Simulation summary

| compound | space group | case | lab value | functional | remark | result |
|---|---|---|---|---|---|---|
| In4TeSeS2 | Pm | -1.5% biaxial strain in the (001) plane | - | HSE06@PBE | - | calculated bandgap energy 0.77 eV |
| ordered W0.5Mo0.5Ni | Pmm2 | biaxially strained by +0.8% in the (100) plane | - | PBEsol | doubtful | Fermi velocity averaged over the Fermi surface 3.250 10⁵ m/s |
| CoLi2Cl4 | Cmmm | - | saturation moment per atom = 0.34 μB (powder, in a saturating field, 2.5 K, SQUID magnetisation at 70 kOe) | LDA | - | net magnetic moment μ 0.43 Bohr magnetons per atom |
| VTaSi4 | C222 | - | - | LDA | - | density of states N(E) averaged over approximately EF ± 0.4 eV 0.381 states/eV per atom; energy relative to the P2 ordering -2.209 meV/atom |
| ordered Sn0.2Si0.8C | I-4m2 | shear strain of +2.25% between the [110] and [001] directions | - | PBE | doubtful | hole effective mass (harmonic mean over directions) 0.534 mₑ |
| GaInPAs | P3m1 | +1.5% strain applied along the [0001] axis | - | PBEsol | - | lowest zone-center optical phonon frequency (negative if imaginary) 53.68 cm^-1 |
| SiSSe | P3m1 | - | - | LDA | - | calculated bandgap energy 0.49 eV |
| NbVCN | P3m1 | - | - | SevenNet-0 (machine-learned potential) | - | V/N 10.4 Å^3/atom |
| FeVP2S6 | C2 | biaxially strained by +1% in the (001) plane | - | HSE06 | doubtful: it includes the strain energy of another functional's geometry | energy difference ΔE with respect to the unstrained lattice 1.765 meV/atom |
| TiZrS4 | P3m1 | -0.75% uniaxial strain along [11-20] | - | PBE+D3(BJ) | - | V/N 20.3 Å^3/atom |
| TiMoN2 | R3m | - | - | PET-OMAD-S (machine-learned potential) | without LO-TO splitting | highest Γ-point phonon frequency 822 cm^-1 |
| AsInP2 | Cm | - | - | PBEsol | - | formation energy per atom 0.08 eV/atom |
| AlIn6P4As3 | R3m | -0.5% strain applied along the [0001] axis | - | GFN1-xTB (tight binding) | - | V/N 26.1 Å^3/atom |
| ThBi2 | P4/nmm | at 4 GPa | - | PET-OMat-S (machine-learned potential) | without LO-TO splitting | highest Γ-point phonon frequency 121 cm^-1 |
| AlGa4PAs4 | Cm | biaxially strained by +2.25% in the (001) plane | - | PBE | - | effective mass of electrons 0.06 mₑ |
| InCu2ScO4 | C2/m | - | - | r²SCAN | doubtful | hole effective mass (harmonic mean over directions) 3.371 mₑ |